First-principles data

TiP₄ (C2/c, No. 15) by r²SCAN -> calculated band gap 0.00 eV
CaGa2O4 (P21/m) by HSE06 -> calculated band gap 5.10 eV
Y₃BiO₄I₄ (Pmm2, No. 25) by GGA-PBEsol -> calculated band gap 2.89 eV
thiogallate-type CdAl₂S₄ by HSE06+D3 -> calculated band gap 4.13 eV [measured: band gap 4.2 eV (tetragonal, approximate)]
BaSbO₂Cl (P4/nmm, No. 129) by r²SCAN+rVV10 -> calculated band gap 1.27 eV
K₃AsSe₄ (R3c, No. 161) by HSE06 -> calculated band gap 2.07 eV
K4Tl16U5O25 (Cm) by GGA-PBEsol -> calculated band gap 1.38 eV
Pt₃Bi₄Te₂ (P31m, No. 157) by rev-vdW-DF2 -> calculated band gap 0.00 eV
CdGeS3 (Cc) by HSE06 -> calculated band gap 2.80 eV
Hf₂As₂S₇ (Pm, No. 6) by r²SCAN+rVV10 -> calculated band gap 0.85 eV
Be2PO3(BO3) (P21) by GW (G0W0@r²SCAN) -> calculated band gap 9.76 eV
Cs2LiScCl6 (R-3m) by HSE06 -> calculated band gap 5.41 eV
Ba₂ZnTeO₆ (Fm3̄m, No. 225) by HSE06 -> calculated band gap 2.62 eV [measured: Ba2ZnTeO6 (12-layer polytype, R-3m): band gap 3.52 eV (powder, UV-visible absorption)]
PbThTe₃ (Pnma, No. 62) by HSE06 -> calculated band gap 1.74 eV
TiP2O7 (Pa-3) by DD-r²SCANH -> calculated band gap 6.05 eV
ordered AgGaTe₁.₂S₀.₈ (P2, No. 3) by HSE06 -> calculated band gap 1.40 eV